{"compound": "Ti2InB2", "space_group": "P-6m2", "method": "DFT-r2SCAN", "r2SCAN square-wire resistivity ρ (w = 8 nm, T = 300 K) [uOhm cm]": 23.6}
{"compound": "BaIn2O4", "space_group": "Fd-3m", "method": "DFT-HSE06", "calculated minimum direct band gap [eV]": 3.30, "observed": "BaIn2O4 (monoclinic, P21/c): band gap = 2.8 eV (powder, diffuse reflectance)"}